DFT results

With DFT (LDA), we obtain for W3AlC2 (P63/mmc) (on the lattice of Ta3AlC2) a density of states within about 0.4 eV of the Fermi level of 0.680 states/eV per atom.

With DFT-r2SCAN, we obtain for ordered Mg0.2Zn0.8O (C2/m) (-1% biaxial strain in the (001) plane) a longest distance from Zn to its first shell of neighbours of 2.161 Å and a strain normal to the (001) plane of 0.987 %.

Calculations on Mo2S3Se (P-3m1) with PBE+D3(BJ) yield a volume of 17.8 Å³/atom.

Calculations on BiMn2VO7 (Cm) (+2% biaxial strain in the (001) plane, other dimensions held) with DFT-PBE yield a calculated band gap of 0.50 eV.

Calculations on SnV3O4F6 (Fm-3m) with PBE+U yield a lattice constant a of 10.43 Å.

Calculations on ordered Sn0.25Si0.25Ge0.5 (R3m) with SCAN yield a volume of 24.9 Å³/atom.

With DFT-PBEsol, we obtain for PbHgSTe (R3m) (on the lattice of CdPbSTe) a lowest optical phonon at the zone centre (negative if imaginary) of 56.04 cm⁻¹.

With DFT-PBE, we obtain for a sheet of PtS2 (on the lattice of PtSe2) an electron affinity of 4.83 eV.

Calculations on CSi5N8 (F-43m) with DFT-PBEsol yield a bulk modulus of 314 GPa.

With DFT-PBEsol, we obtain for GeSi2O6 (C2) (remark: doubtful: it includes the strain energy of another functional's geometry) a formation energy of -2.38 eV/atom.

With DFT-r2SCAN, we obtain for bcc Fe a density of states within about 0.2 eV of the Fermi level of 0.696 states/eV per atom, a mean Fermi velocity of 4.465 10⁵ m/s, a spin polarisation near the Fermi level of -50.03 % and a largest spin moment on one atom of 2.685 μB. Experimentally, it has an ordered moment of 2.2 μB (for Fe, polarized neutron diffraction).

Calculations on Na3VO4 (I-42m) (+2.4% biaxial strain in the (001) plane, other dimensions held) with DFT-PBE yield a calculated smallest direct gap of 3.908 eV.

Calculations on delafossite ScCuO2 (R-3m) with rigid-ion Morse (force field) yield a volume of 12.7 Å³/atom. When ScCuO2 (R-3m) is measured, the volume is 12.75 Å³/atom (diffraction).

With CHGNet 0.3.0+D3(BJ) (machine-learned potential), we obtain for ZrPbO3 (Amm2) (+0.8% biaxial strain in the (001) plane) a volume of 15.1 Å³/atom. In experiments on unstrained ZrPbO3 (Amm2), the volume is 14.36 Å³/atom (diffraction).

With DFT-PBE, we obtain for Hf2TaNbC4 (P4mm) (remark: doubtful) an energy relative to the P4/mmm order of 8.394 meV/atom.

Calculations on TiNbCSi (R3m) with DFT-PBE yield a volume of 13.8 Å³/atom.